Calculated properties

| Crystal | Symmetry | System | experimental value | Method | Result |
|---|---|---|---|---|---|
| Bi1 Hf2 K1 O6 | P4/mmm, #123 | - | - | PBE | ρ_calc 8.207 g/cm^3; average nearest-neighbor distance 2.229 Å; a 4.138 Å; c-axis lattice parameter 8.284 Å; average distance from the Bi site to its 12 nearest neighbors 2.812 Å |
| In8 S1 Se3 Te4 | P3m1, #156 | - | - | r2SCAN+D3(BJ) | ρ_calc 5.463 g/cm^3; average nearest-neighbor distance 2.726 Å; a 4.158 Å; c-axis lattice parameter 34.47 Å; average distance from the In site to its 4 nearest neighbors 2.747 Å |
| Cr1 Fe2 Ni1 | P4mm, #99 | - | - | PBE | ρ_calc 8.164 g/cm^3; a 2.438 Å; c-axis lattice parameter 7.613 Å; average distance from the Cr site to its 12 nearest neighbors 2.522 Å |
| Gd1 Pt3 | Pm-3m, #221 | - | a = 4.091 Å (diffraction) | PBEsol | ρ_calc 18.15 g/cm^3; average nearest-neighbor distance 2.885 Å; a 4.080 Å; average distance from the Pt site to its 12 nearest neighbors 2.885 Å |
| La1 Na1 O6 Zr2 | Imm2, #44 | - | - | PBEsol | ρ_calc 5.489 g/cm^3; average nearest-neighbor distance 2.138 Å; a 5.779 Å; lattice constant b 8.052 Å; c-axis lattice parameter 5.726 Å; minimum distance from Zr to any other atom 2.068 Å |
| antimony | P6/mmm, #191 | - | Sb (hexagonal, R-3m): density = 6.69 g/cm³ (293 K) | PBEsol | ρ_calc 7.252 g/cm^3; average nearest-neighbor distance 3.055 Å; a 3.246 Å; c-axis lattice parameter 3.055 Å; average distance from the Sb site to its 8 nearest neighbors 3.198 Å |
| La1 Se2 Te2 V1 | P-6m2, #187 | - | - | PBE+D3(BJ) | ρ_calc 6.130 g/cm^3; average nearest-neighbor distance 2.861 Å; a 4.010 Å; c-axis lattice parameter 11.73 Å; average distance from the La site to its 6 nearest neighbors 2.960 Å |
| magnesium silicon nitride | P-6m2, #187 | - | MgSiN2 (Pna21): density = 3140 kg/m³ (ceramic, 300 K) | r²SCAN | ρ_calc 3.428 g/cm^3; average nearest-neighbor distance 1.948 Å; a 3.374 Å; c-axis lattice parameter 3.951 Å; average distance from the Mg site to its 5 nearest neighbors 1.959 Å |
| C5 Ge1 Sn6 | P3m1, #156 | - | - | LDA | ρ_calc 6.879 g/cm^3; average nearest-neighbor distance 2.197 Å; a 3.574 Å; c-axis lattice parameter 18.43 Å; average Sn-site bond length (first coordination sphere) 2.175 Å |
| tungsten hexachloride | Im-3m, #229 | +0.5% (001) biaxial strain | unstrained WCl6 (R-3): density = 3.52 g/cm³ (288 to 298 K) | r2SCAN+rVV10 | ρ_calc 2.743 g/cm^3; average nearest-neighbor distance 2.290 Å; minimum first-shell coordination distance d_min of W 2.289 Å; first-shell W bond distance (max.) 2.290 Å; perpendicular strain ε⊥ along the (001) normal 0.047 % |
| Bi1 Na1 Se2 | R3m, #160 | - | Bi1 Na1 Se2 (NaCl type, disordered cations, Fm-3m): density = 6.4 g/cm³ (powder, pycnometer) | PBEsol | ρ_calc 4.835 g/cm^3; average nearest-neighbor distance 2.730 Å; a 4.911 Å; c-axis lattice parameter 19.23 Å; average distance from the Na site to its 4 nearest neighbors 2.886 Å |
| Pb1 S1 Se1 Zn1 | R3m, #160 | - | - | PBEsol | ρ_calc 5.888 g/cm^3; average nearest-neighbor distance 2.510 Å; a 3.912 Å; c-axis lattice parameter 24.50 Å; average distance from the Zn site to its 4 nearest neighbors 2.392 Å |